Experiment gives unstrained CoPd (alloy, Fm-3m) an ordered moment of 2 μB (for Co, neutron diffuse scattering). CoPd [P-6m2] (lattice parameters set to CoAg values) was studied in GGA-PBE, where its mean Fermi velocity equals 3.033 10⁵ m/s, its spin polarisation near the Fermi level equals -75.74 % and its largest spin moment on one atom equals 2.047 μB.
Au2In [I4/mmm] was studied in PBEsol+D3(BJ) (remark: doubtful), where its mean Fermi velocity equals 11.54 10⁵ m/s.
Within vdW-DF-C09, MnCoAlSi [F-43m] (+1.5% uniaxial strain along [111]) is found to have a mean Fermi velocity of 3.039 10⁵ m/s, an energy relative to the unstrained cell of 2.556 meV/atom and a uniaxial stress, positive in tension of 4.504 GPa.
SrSn2 [P6/mmm] was studied in GGA-PBEsol (remark: doubtful), where its mean Fermi velocity equals 6.900 10⁵ m/s.